Computed values

formula	symmetry	case	functional	remark	result	experiment
half-Heusler DyPtBi	-	-	DFT-PBE	-	electronic DOS in a window of about ±0.2 eV centered on the Fermi energy 2.427 states/eV per atom; average electron speed at the Fermi level 0.337 10⁵ m/s; spin polarization near the Fermi level -97.66 %; maximum local spin moment 5.052 μ_B	-
BaHg₂As₂	I4/mmm	-2.4% uniaxial strain along [110]	LAK	-	electronic DOS in a window of about ±0.2 eV centered on the Fermi energy 0.286 states/eV per atom	-
ordered W₀.₅Mo₀.₅	P2₁/m	-	revPBE	-	electronic DOS in a window of about ±0.2 eV centered on the Fermi energy 0.510 states/eV per atom; average electron speed at the Fermi level 7.394 10⁵ m/s	-
SrCaAl₂O₆	P4/mmm	-	DFT (LDA)	-	electronic DOS in a window of about ±0.2 eV centered on the Fermi energy 0.639 states/eV per atom	-
MoSi2-type Hf2Cu	I4/mmm	-	PBE+SOC	-	electronic DOS in a window of about ±0.2 eV centered on the Fermi energy 0.481 states/eV per atom; average electron speed at the Fermi level 3.968 10⁵ m/s	-
MoTe₂	-	freestanding sheet	DFT-PBE	doubtful	electronic DOS in a window of about ±0.2 eV centered on the Fermi energy 0.210 states/eV per atom	-
Co3Pd3In2Sn2	Pmm2	-	DFT-r2SCAN	-	electronic DOS in a window of about ±0.2 eV centered on the Fermi energy 0.558 states/eV per atom; spin polarization near the Fermi level -29.58 %; maximum local spin moment 1.696 μ_B	-
CaCu5-type LaCo₅	P6/mmm	+2% biaxial strain in the (0001) plane, other dimensions held	DFT-PBE	-	electronic DOS in a window of about ±0.2 eV centered on the Fermi energy 1.750 states/eV per atom; spin polarization near the Fermi level -81.39 %; maximum local spin moment 1.547 μ_B; average in-plane stress (tensile positive) 4.777 GPa	unstrained LaCo5 (P6/mmm): ordered moment 1.6 μB (for Co, 293 K, time-of-flight neutron powder diffraction)